Crystal; Space group; System; Method; Remark; Result; experiment
nitrogen substituting for oxygen near the interface of amorphous Al2O3 on amorphous InGaZnO4; -; distance from interface 1 into the amorphous InGaZnO4: 6.5 Å; HSE06; "one site in one model; the glass itself may hold the carrier; includes a wider rearrangement of the stack; this method missed its lab check"; "transition level above valence band of amorphous InGaZnO4 (+4/+3) 0.82 eV; transition level above valence band of amorphous InGaZnO4 (+3/+2) 2.06 eV; transition level above valence band of amorphous InGaZnO4 (+2/-1) 2.35 eV"; -
L12 Al3Lu; Pm-3m; -; r²SCAN; -; lattice constant a 4.1599 Å; a = 4.191 Å (powder, X-ray diffraction)
4H-SiC; P63mc; vacancy of C next to a vacancy of Si, 4H polytype, charge +1, spin 3/2, on the hexagonal site of C and the hexagonal site of Si, about C3v symmetry, nucleus: Si with 3 C at 1.86 to 1.87 Å, 3.27 Å from the atom with the most spin, mean of 3 alike; PBEsol on HSE06 geometries; "a state with opposed spins is lower; not HSE06's ground state; not a gapped ground state in this method; the isotropic part lacks core polarization"; "isotropic ²⁹Si hyperfine coupling a -2.21 MHz; axial ²⁹Si hyperfine coupling b (A∥ = a + 2b) -0.61 MHz"; -
In-Ga-Zn oxide (amorphous, 5:1:3 metal atomic ratio); -; "In atom (neighbours O at 2.15, 2.25, 2.31, 2.38 and 2.43 Å; H at 1.85 Å; nearest metal Zn at 2.90 Å; 1.74 Å from the defect) at an O vacancy holding one H (charge -1; as H on metal; the missing O was bonded to 3 In and 1 Zn; nearest metals In at 1.7 Å, Zn at 2.1 Å, In at 2.5 Å, In at 2.6 Å and In at 3.4 Å)"; LAK ΔSCF on r²SCAN geometries; "not checked against measurements; a learned potential made the glass; it may ionize in a larger cell; metals trap two of the electrons, and in HSE06 such forms are almost never as stable as charge +1; without the cell's charged background, about 0.2 eV higher per unit of positive charge"; core-level In 3d binding-energy shift (relative to its element's mean in the defect-free film) 0.10 eV; -
gas-phase ion-pair formation e⁻ + GaBr3(OMe2) → GaBr3⁻ + Me2O⁺ + e⁻; -; -; r²SCAN-D4//ωB97X-D3(BJ); not checked against measurements; thermochemical threshold energy at 0 K 8.29 eV; -
Mo(110) with 0.9×10¹⁴ F/cm² on its terrace; -; etch step *MoF + *F → MoF2(g) (the Mo is an adatom, and takes F from the terrace), A = 1.12 nm² per surface cell; RPBE//r²SCAN+rVV10; not checked against measurements; "reaction energy (to the adsorbed products, before desorption) 0.41 eV; reaction energy (to the adsorbed product in its lowest form found) -0.18 eV"; -
cubic C (carbon); Fd-3m; gold substitutional (Au_C), charge state -1, 2 unpaired electrons, free-carrier scattering neglected, defect concentration 1 × 10²⁰ cm⁻³, T = 300 K, RTA; HSE06 (partly with r²SCAN force constants) + T-matrix and Boltzmann transport; "the same calculation in r2SCAN missed its lab check on dopants that give free carriers; leaves out scattering by the defect's spin or reorientation; rough, as its spin state depends on the k-points"; "phonon frequency (below which 50% of the heat is carried) 17 THz; phonon mean free path (below which 50% of the heat is carried) 69 nm"; -
clean CoSi2(111) surface with Si–Co–Si trilayer termination; -; "F atom (bonded to C; one of 3 alike) of intact adsorbed CF3COOH, adsorbed at an areal density of 0.91/nm²"; r²SCAN+rVV10; at best metastable, as a reacted form is lower; "bond length F-C 1.33 Å; height above the adsorbate-free surface's top heavy atom 3.1 Å"; -
gaseous W(C6H6); -; name: (benzene)tungsten; PBE0-D3(BJ)//ωB97X-D3(BJ); "not checked against measurements; a ground state's spin is unsure"; "vertical ionization energy 5.95 eV; adiabatic ionization energy 5.93 eV; vertical electron affinity 0.80 eV; adiabatic electron affinity 0.84 eV; anion vertical detachment energy 0.82 eV"; -
In-Ga-Zn oxide (amorphous, 1:3:2 metal atomic ratio); -; "O atom (neighbours Zn at 1.83 Å (which has 3 O), Ga at 1.85 Å (4 O), In at 2.30 Å (5 O); 2.68 Å from the defect) at an O vacancy (charge +1; the missing O was bonded to 2 In and 2 Zn; nearest metals In at 1.9 Å, In at 2.3 Å, Zn at 2.3 Å, Zn at 2.4 Å and Zn at 3.4 Å)"; HSE06 on r²SCAN geometries; "not checked against measurements; a learned potential made the glass; this form is never the stable one in HSE06"; "isotropic ¹⁷O hyperfine coupling -127 MHz; principal ¹⁷O hyperfine value (smallest in size) -120 MHz; principal ¹⁷O hyperfine value (middle in size) -121 MHz; principal ¹⁷O hyperfine value (largest in size) -141 MHz"; -
In-Ga-Zn oxide (amorphous, 1:2:1 metal atomic ratio); -; "O atom (neighbours Zn at 1.91 Å (which has 4 O), Zn at 1.92 Å (4 O), In at 2.19 Å (4 O), Zn at 2.25 Å (4 O); 2.25 Å from the defect) at an O vacancy holding one H (charge +1; as H on metal; the missing O was bonded to 1 In, 1 Ga and 1 Zn; nearest metals Ga at 1.8 Å, In at 2.1 Å, Zn at 2.5 Å, Ga at 2.8 Å and Zn at 3.4 Å)"; HSE06 on r²SCAN geometries; "such values missed their lab check; a learned potential made the glass"; "quadrupole coupling C_Q of ¹⁷O -3.54 MHz; field-gradient asymmetry η 0.83"; -
In-Ga-Zn oxide (amorphous, 2:1:1 metal atomic ratio); -; "In atom (neighbours O at 2.05, 2.06, 2.07, 2.12 and 2.48 Å; nearest metal Ga at 3.09 Å; 2.77 Å from the defect) at interstitial H (charge 0; as H on metal; nearest metals Zn at 1.7 Å, In at 2.1 Å, Zn at 2.6 Å, In at 2.8 Å and In at 3.0 Å)"; LAK on r²SCAN geometries; "a learned potential made the glass; the structure isn't a minimum in HSE06; the isotropic part lacks core polarization; this form is never the stable one in HSE06"; "isotropic ¹¹⁵In hyperfine coupling -47.0 MHz; principal ¹¹⁵In hyperfine value (smallest in size) -46.2 MHz; principal ¹¹⁵In hyperfine value (middle in size) -46.5 MHz; principal ¹¹⁵In hyperfine value (largest in size) -48.4 MHz"; -
monoclinic HfO2; P21/c; Rh on Hf's site, net spin 0 μB at charge -1 and 1 μB at charge -2; r²SCAN; "the carrier changes its orbital on the way; the host also self-traps holes; such barriers missed their lab check, and real ones can be far lower"; "classical capture barrier from the configuration-coordinate curves (hole capture at charge -2) 1.21 eV; Marcus capture barrier (hole capture at charge -2) 1.05 eV"; -
Cu2O(100) with 5.6 bridging OH per nm² (a model of copper's native oxide); -; "reaction C4H12NOSi* + H* → C4H13NOSi at a full inhibitor layer of bis(dimethylamino)dimethylsilane (bound by SiMe2(NMe2)2 + H* → SiC4H12N* + C2H7N; 1.4 per nm²), 1.43 nm² cell"; transition-state theory on HSE06-D3(BJ)//r²SCAN+rVV10; "r2SCAN+rVV10 missed its lab check on layers' densities and losses; a higher saddle may lie on the way; the saddle may be that of another motion"; "Arrhenius activation energy of the forward reaction (250 °C) 2.63 eV; log10 of the rate constant of the forward reaction in s⁻¹ (250 °C) -12.9; log10 of the reverse rate constant in s⁻¹ (250 °C) 11.3"; -
diamond cubic Si; Fd-3m; In on Si's site, charge 0, spin 1/2, about Cs symmetry, nucleus: Si with 4 Si at 2.34 to 2.36 Å, 6.16 Å from the atom with the most spin; r²SCAN on HSE06 geometries; "the cell is far too small for this state; the isotropic part lacks core polarization"; "isotropic ²⁹Si hyperfine coupling a -3.89 MHz; axial ²⁹Si hyperfine coupling b (A∥ = a + 2b) -2.64 MHz"; -
*Mo(HF)N → *MoN + *HF on β-Mo2N(001) (Mo/N-terminated); -; -; rev-vdW-DF2; -; "Mo-F distance in the transition state (breaking bond) 3.10 Å; magnitude of the transition state's imaginary frequency (rigid slab) 96 cm-1; net Bader charge on the adsorbate in the transition state -0.67 e; zero-point correction to the forward barrier 0.01 eV"; -